First-principles data

## SnGe2SiO8 in Pmmm, (001) biaxial strain, ε = -1.5%
DFT-PBEsol results
computed Eg (direct): 1.668 eV

## AgCl in F-43m, +2% uniaxial deformation along [110]
DFT-PBE results
computed Eg (direct): 1.267 eV
experiment: unstrained AgCl (Fm-3m): smallest direct gap 5.15 eV (single crystal, direct transition at zone centre)

## AlBAs2 in I212121, -3% strain along the [001] axis, no transverse cell relaxation
DFT-r2SCAN results
computed Eg (direct): 0.920 eV

## HCl in I4mm, at 3 GPa
rev-vdW-DF2 results
computed Eg (direct): 5.152 eV

## TiSSe in P3m1, lattice parameters set to ZrSSe values
PW91 results
computed Eg (direct): 0.268 eV

## B4 MgO, (10-10) biaxial strain, ε = +2%
DFT (LDA) results
computed Eg (direct): 3.259 eV
experiment: unstrained MgO (Fm-3m): band gap 7.8 eV (direct)

## CdZnS2 in Ima2
HSE06@PBE results
computed Eg (direct): 2.394 eV

## NaTaS3 in R3m, at 2 GPa
GW (G0W0 from PBE) results
computed Eg (direct): 2.350 eV

## SnGeTe2 in R-3m, +1% uniaxial deformation along [11-20]
HSE06@PBE results
computed Eg (direct): 0.393 eV

## chalcopyrite AgInTe2
DFT-HSE06 results
computed Eg (direct): 0.521 eV
experiment: smallest direct gap 1.12 eV (300 K, absorption)

## Ba2ZrPbO6 in P4/mmm, +3% biaxial strain in the (001) plane
HSE06@PBE results
computed Eg (direct): 1.673 eV

## Sn3In2O6 in I4/mmm, lattice parameters set to Pb3In2O6 values
AM05 results
computed Eg (direct): 0.268 eV

## rutile HfO2 in P42/mnm
HSEsol results
computed Eg (direct): 5.514 eV
experiment: HfO2 (monoclinic, P21/c): smallest direct gap 5.61 eV (powder, 300 K, diffuse reflectance)

## WMoO6 in Imma
BLYP results
computed Eg (direct): 0.262 eV

## BaPbZr2O6 in Cm
HSE06@PBE results
computed Eg (direct): 5.114 eV

## Pb3S2Se in I4/mmm
TPSS results
computed Eg (direct): 0.403 eV